Simulation summary

According to HSE06, a neutral Cd-on-Te antisite (site 2 of 4) in Cd2STe (R3m) (48-atom cell, from the pure elements) (remark: doubtful: it includes the strain energy of another functional's geometry) has an E$_{f}$ of 3.47 eV. According to r2SCAN+SOC, Al$_{\mathrm{Zn}}$ in tetragonal Ni$_{4}$Cu$_{3}$Zn (I4/mmm, no. 139) (site fraction 1/4) has a density of states N(E) averaged over approximately E$_{F}$ ± 0.4 eV of 1.066 states/eV per atom. At the HSE12 level, a (10$\bar{1}$1) slab of rhombohedral IrCo (R$\bar{3}$m, no. 166) (slab thickness = 6.8 Å) (remark: doubtful: the cells may be in different spin or electronic states, so their differences needn't come from the stated change) shows a work function Φ of 4.64 eV. At the TASK level, a (100) slab of monoclinic Cu$_{7}$Al$_{3}$ (C2/m, no. 12) (slab thickness = 19.2 Å) shows a work function Φ of 4.03 eV. At the PBEsol level, monoclinic LuCa5Sr3As6 (C2/m) (near pair) shows a computed largest spacing between adjacent energy levels near the Fermi level of 1.522 eV and a computed E$_{LUMO}$ − E$_{HOMO}$ of 0.000 eV. According to rev-vdW-DF2, monoclinic Ga$_{2}$Se$_{5}$ (C2/m, no. 12) has an effective mass of electrons of 0.18 m_e. At the SOGGA level, tetragonal Hf$_{5}$TaFe$_{4}$ (P4/mmm, no. 123) shows a computed energy gap of 0.00 eV. According to r2SCAN, a neutral Ag vacancy in Ba2MgAg2 (P4/mbm) (30-atom cell, from the pure elements) has an E$_{f}$ of 0.45 eV. At the PBEsol level, a (11-20) film of SrAu2AgAl2 (about 9 Å thick, with Li for the outermost Ag) (remark: doubtful) shows a density of states N(E) averaged over approximately E$_{F}$ ± 0.2 eV of 0.590 states/eV per atom. At the HSE12s level, Se$_{\mathrm{S}}$ (site 2 of 3) in monoclinic CaPS$_{3}$ (P2$_{1}$/c, no. 14) (site fraction 1/24) shows a computed largest spacing between adjacent energy levels near the Fermi level of 4.262 eV and a computed E$_{LUMO}$ − E$_{HOMO}$ of 4.262 eV. According to BEEF-vdW, a (010) slab of monoclinic ordered MoP$_{1.5}$As$_{0.5}$ (Cm, no. 8) (slab thickness = 4.7 Å) (remark: doubtful: it includes the strain energy of another functional's geometry) has a surface energy γ of 2.07 J/m2. According to optPBE-vdW, hexagonal La$_{2}$Pd$_{2}$SiAs (P$\bar{6}$m2, no. 187) has a computed energy gap of 0.00 eV. According to r2SCAN, a (0001) slab of hexagonal Cu$_{2}$Sn$_{3}$ (P6$_{3}$/mmc, no. 194) (slab thickness = 6.3 Å) has a density of states N(E) averaged over approximately E$_{F}$ ± 0.2 eV of 0.600 states/eV per atom. At the r2SCAN level, a (001) slab of β-BiFeO$_{3}$ (slab thickness = 8.1 Å) (remark: not the ground state) shows a net magnetic moment μ of 1.00 Bohr magnetons per atom. At the EAM (force field) level, tetragonal Pt$_{4}$AuCu (P4/mmm, no. 123) shows a bulk modulus B of 213 GPa. According to r2SCAN, tetragonal CaNiGe (P4/nmm, no. 129) has a unit-cell parameter a of 4.167 Å, a lattice constant c of 6.595 Å, a ρ$_{calc}$ of 4.971 g/cc, a mean nearest-neighbour distance of 2.594 Å and a minimum atomic pair distance r$_{min}$ of 2.408 Å. Measurements on it find a = 4.193, c = 6.626 Å (X-ray diffraction).